{"compound": "PrScO3", "space_group": "Pnma", "expt.": "a = 5.78, b = 8.024, c = 5.607 Å (orthorhombic perovskite, Pnma setting, powder X-ray diffraction, on the paper's own axes)", "method": "r2SCAN0", "a-axis lattice constant [Å]": 5.787, "b [Å]": 8.018, "cell length c [Å]": 5.598}
{"compound": "Nb2CAs MAX phase", "space_group": "P63/mmc", "expt.": "Debye temperature 520 K (211 MAX phase, calorimetric)", "method": "revPBE+D3", "compressional wave velocity v_p [km s⁻¹]": 7.06, "shear wave velocity [km s⁻¹]": 4.05, "Debye temperature T_D [K]": 554}
{"compound": "perovskite potassium trifluorozincate", "method": "PBE0", "calculated minimum direct energy gap [eV]": 8.63}
{"compound": "Tl2Ba2CaCu2O8", "space_group": "I4/mmm", "method": "LDA", "formation energy per atom [eV atom⁻¹]": -1.81}
{"compound": "AlB2-type ZrB2", "space_group": "P6/mmm", "expt.": "volume 10.18 Å³/atom (diffraction)", "method": "RPBE", "V/N [Å³ per atom]": 10.4}
{"compound": "CsAg5Te3", "space_group": "P42/mnm", "method": "PBE0", "formation energy per atom [eV atom⁻¹]": -0.43}
{"compound": "YbB6", "space_group": "Pm-3m", "method": "BLYP", "formation energy per atom [eV atom⁻¹]": -0.44}
{"compound": "PtAs₂ (platinum diarsenide)", "space_group": "Pa3̄", "expt.": "volume 17.70 Å³/atom (diffraction)", "method": "RPBE", "V/N [Å³ per atom]": 18.9}